2H-gallium monophosphide | r2SCAN meta-GGA | volume 20.2 Å³ per atom [lab value: GaP (F-43m): volume = 20.24 Å³/atom (diffraction)]
trigonal K1 S2 Sc1 in P-3m1 | DFT (PBEsol) | volume 22.6 Å³ per atom [lab value: K1 S2 Sc1 (R-3m): volume = 22.76 Å³/atom (292 K, diffraction)]
tetragonal Cu1 K1 Na4 O2 Se1 in P4/mmm | DFT-LDA | volume 19.5 Å³ per atom
monoclinic Al3 As2 In1 N2 in Cm | DFT (PBEsol) | volume 17.2 Å³ per atom
4H-stannic sulfide in P6_3mc | DFT-LDA | volume 21.7 Å³ per atom
cubic Nb1 Ni5 in F-43m, at 2 gigapascals | DFT-LDA | volume 11.1 Å³ per atom
GdOBr in P4/nmm | SevenNet-0 (machine-learned potential) | volume 20.8 Å³ per atom
LaFeGe3 in I4mm | HSE06 hybrid DFT | volume 18.5 Å³ per atom [lab value: volume = 19.01 Å³/atom (295 K, diffraction)]
tetragonal Mo8 Ta1 in I4/mmm, at 4.5 gigapascals | MACE-MPA-0 (machine-learned potential) | volume 15.7 Å³ per atom
orthorhombic Br3 Cl1 V1 in Pmn2_1, at 2 gigapascals | DFT-LDA | volume 25.7 Å³ per atom
Lu2SiO5 in C2/c | SevenNet-l3i5 (machine-learned potential) | volume 11.3 Å³ per atom [lab value: Lu2SiO5 (P21/c): volume = 12.04 Å³/atom (diffraction)]
tetragonal Ir2 Li1 Zr1 in P4/mmm | r2SCAN meta-GGA | volume 15.2 Å³ per atom
monoclinic Cd1 F1 O2 Sb1 in P2_1/m, +1% equibiaxial strain in (100) | HSE06+D3(BJ) | volume 15.2 Å³ per atom
monoclinic Ge1 Nb1 Si3 W1 in Cm | DFT (PBEsol) | volume 14.3 Å³ per atom
NbW3 in Immm, at 6 GPa | r²SCAN+SOC | volume 16.0 Å³ per atom
monoclinic F8 In1 Pt2 in C2/m, +1% equibiaxial strain in (010) | r²SCAN+SOC | volume 15.5 Å³ per atom
2H-ScCuO2 in P63/mmc, -1% uniaxial strain along [1-100] | DFT (PBEsol) | volume 12.5 Å³ per atom [lab value: unstrained ScCuO2 (P63/mmc): volume = 12.78 Å³/atom (200 K, diffraction)]
cubic Al1 Co2 Si3 in Pn-3m | r2SCAN meta-GGA | volume 13.0 Å³ per atom
orthorhombic Cl1 La1 Se1 in Pmmn | r²SCAN+rVV10+SOC | volume 29.3 Å³ per atom
Mg2HgZn2Te5 in R3m | PET-OMAD-S (machine-learned potential) | volume 31.4 Å³ per atom
cubic Ir4 Mg1 Y1 in F-43m | r2SCAN meta-GGA | volume 17.1 Å³ per atom
tetragonal Ag1 In1 Mg2 Se4 in I-42m, +0.75% equibiaxial strain in (100) | DFT (PBEsol) | volume 26.8 Å³ per atom
tetragonal Al2 Ge1 Mg1 N4 in I-42m, +3% equibiaxial strain in (100) | AM05 | volume 11.4 Å³ per atom
trigonal Ag1 Cu1 Pt1 in P3m1 | DFT-LDA | volume 14.0 Å³ per atom
MgWO4 in C2/c | rVV10 | volume 12.1 Å³ per atom [lab value: MgWO4 (P2/c): volume = 10.98 Å³/atom (diffraction)]
Ti6SeO5 in P-62m, +2% biaxial strain in the (10-10) plane | DFT (PBEsol) | volume 10.9 Å³ per atom
orthorhombic As1 Cu1 Na2 in Cmcm, uniaxial strain ε = -2% along [001] | r²SCANh | volume 20.5 Å³ per atom
cubic Cl6 Cs2 K1 Lu1 in Fm-3m | r2SCAN meta-GGA | volume 34.1 Å³ per atom
VMoN in P4/nmm | vdW-DF2 | volume 11.9 Å³ per atom
tetragonal Al1 Au2 In1 in P4/mmm | HISS+SOC | volume 18.0 Å³ per atom
Pb4SnTe5 in R-3m | PET-OMAD-S (machine-learned potential) | volume 32.9 Å³ per atom
hexagonal La1 Pd1 Si1 in P-6m2 | optB88-vdW | volume 22.6 Å³ per atom